Calculated properties

[DFT-r2SCAN] YRu4P12 in Im-3: formation energy = -0.72 eV/atom
[r²SCAN+rVV10] HfTeI in P-1, triclinic: net magnetic moment μ = 0.00 Bohr magnetons per atom
[DFT-r2SCAN] AgSeF5 in Fmm2, orthorhombic: electron effective mass m* = 3.92 m₀
[r²SCAN+rVV10] Rb-Au-Bi compound Rb2Au3Bi in R3m, rhombohedral: formation energy = -0.27 eV/atom
[r²SCAN+rVV10] strontium bromide (SrBr2) in Pnnm, orthorhombic: formation energy = -2.37 eV/atom [expt.: SrBr2 (P4/n): formation enthalpy = -716 kJ/mol (298 K)]
[r²SCAN+rVV10] lithium aluminum chloride (LiAlCl4) in Cmcm, orthorhombic: cell volume per atom = 22.6 Å3/atom [expt.: LiAlCl4 (P21/c): volume = 24.63 Å³/atom (diffraction)]
[r²SCAN, from the Fermi surface] hafnium niobium hydride (HfNb2H4) in I41/a, tetragonal: average plasma frequency ω_p = 3.63 eV
[DFT-HSE06] lanthanum iron nitride (LaFeN2) in I-42d, tetragonal: theoretical minimum direct energy gap = 2.16 eV
[r²SCAN+rVV10] potassium copper tantalum selenide (K2CuTaSe4) in Fddd, orthorhombic: cell volume per atom = 28.5 Å3/atom [expt.: volume = 28.92 Å³/atom (293 K, diffraction)]
[DFT-PBEsol] Y4PtAg3 in Im-3m: density ρ = 8.17 g cm⁻³, density of states at the Fermi energy = 0.60 per eV per atom
[DFT-r2SCAN] lutetium aluminum fluoride (LuAlF6) in C2/m, monoclinic: theoretical VBM–CBM gap = 7.58 eV
[r²SCAN with independent particles and HSE06's gap] ThCr2Si2-type BaCu2S2, gap: HSE06, wavelength: 589, thickness: 500: variation of the optical absorption onset with polarisation = 0.43 eV, α(589 nm) = 3.98 per μm, photovoltaic efficiency limit for an absorber thickness of 500 nm = 32.2 %, ε_∞ (IPA) = 7.56
[r²SCAN+rVV10] indium tin selenide (InSnSe) in R-3m, rhombohedral: formation energy = -0.36 eV/atom
[r²SCAN+rVV10] SnPO3F in P-3, trigonal: maximum phonon frequency ω_max at the Gamma point (no NAC) = 1084 1/cm, wavenumber of the most intense Raman band in the 120–400 cm⁻¹ region = 355 1/cm, Raman scattering efficiency of the strongest peak in the 120–400 cm⁻¹ range = 108.2 10⁻⁹ per cm and steradian, combined scattering efficiency of all Raman peaks from 120 to 400 cm⁻¹ (longitudinal optical phonons omitted) = 172.9 10⁻⁹ per cm and steradian, area of the dominant Raman band in the 120–400 cm⁻¹ window normalised to the whole-spectrum area = 18 %
[DFT-HSE06] yttrium zinc nitride (YZn3N3) in P63/mmc, hexagonal: theoretical minimum direct energy gap = 1.83 eV, density ρ = 6.28 g cm⁻³, signed distance to the hull of all other phases (positive above) = 3 meV/atom
[r²SCAN+D4] Zr2COI2 in P2/c, monoclinic: electron effective mass m* = 0.68 m₀
[r²SCAN+rVV10] potassium tin antimonide (KSnSb) in R3m, rhombohedral: conduction-band density of states effective mass = 1.05 m₀, lightest principal electron mass = 0.23 m₀, electron effective mass in the heaviest direction = 0.57 m₀, energy of the next band above the CBM at the same k-point, relative to the CBM = 1.43 eV, m*_DOS,h = 0.91 m₀, effective hole mass m_h* along the direction of smallest mass = 0.14 m₀
[DFT-HSE06] LiGaSeS in Cc, monoclinic: theoretical VBM–CBM gap = 3.59 eV
[DFT-r2SCAN] Y2AsO4(N3) in P-1, triclinic: high-frequency relative permittivity = 3.55
[crystal optics for second-harmonic generation (r²SCAN's bands, shifted to HSE06's gap)] BN in F-43m, cubic, wavelength: 1550: Δn at 1550 nm = 0.000 [expt.: BN (hexagonal layered (hBN), P63/mmc): size of the birefringence = 0.9 (single crystal, at 250 nm, optically negative, imaging spectroscopic ellipsometry)]
[DFT-HSE06] HgCl2·H2O in P21, monoclinic: theoretical minimum direct energy gap = 4.31 eV, bandgap calculated with spin–orbit coupling (SOC) = 4.15 eV
[r²SCAN+rVV10] cesium strontium iodide (CsSrI3) in R-3, rhombohedral: theoretical minimum direct energy gap = 4.47 eV
[r²SCAN+rVV10] chalcopyrite MgSiN2: theoretical VBM–CBM gap = 4.01 eV [expt.: MgSiN2 (Pna21): band gap = 5.6 eV (X-ray emission and absorption)]
[r²SCAN+rVV10] strontium copper phosphide (SrCuP) in P63/mmc, hexagonal: negative of the ratio of the real to the imaginary part of the permittivity at 633 nm = 0.00, reflectivity R(λ = 633 nm) = 42 %